MgZn (Pmma) by r²SCAN => average volume per atom 17.2 A^3/atom
Sr$_3$Ga$_2$O$_6$ (I4/mmm) by r²SCAN => electron DOS mass 0.43 m_e, DOS effective mass m$_d$* for holes 2.26 m_e, minimum energy separation to the next conduction band for states near the CBM 1.56 eV, minimum directional electron effective mass 0.32 m_e, heaviest principal electron mass 0.89 m_e, splitting between the spin-up and spin-down conduction band minima 0.00 eV
CaIn (Pm-3m) by r²SCAN => K$_0$ 38 GPa
Na2ReO3 (P63/mcm) by r²SCAN => K$_0$ 58 GPa
Cd$_2$ZnO$_3$ (Cmc2$_1$), (310) surface plane by r²SCAN => E$_{surf}$ 0.96 J/m^2
TbCd$_3$ (P6$_3$/mmc) by r²SCAN (remark: 4f moments left out) => magnetization M 0.00 μB per atom
Cu$_{21}$Ag$_{19}$ (P1), (001) surface plane by RPBE => H adsorption energy (RPBE) 0.00 eV, adsorption energy of OH calculated with the RPBE functional 0.27 eV, RPBE adsorption energy of H relative to that of OH -0.28 eV
Bi8MoSb3S16Br4 (P-1) by HSE => theoretical E$_g$ 0.84 eV
Magnéli phase V5O9 (P-1) by r²SCAN => average volume per atom 10.0 A^3/atom; vs experiment: volume = 10.09 Å³/atom (diffraction)
Sc$_4$TaNb$_3$(PO$_4$)$_8$(SO$_4$)$_4$ (P1) by r²SCANh => theoretical E$_g$ 3.99 eV
Gd$_5$Ni$_2$Bi (I4/mcm), (001) surface plane by r²SCAN => E$_{surf}$ 0.74 J/m^2
Ni4Zn3Si (Im-3m), (110) surface by r²SCAN (remark: on the NiZn side of (110), next to Ni) => energy barrier for H$_2$ dissociation from the molecularly adsorbed state (r²SCAN) 0.02 eV, H$_2$ dissociated-state energy with the fragments next to each other (r2SCAN meta-GGA) -1.00 eV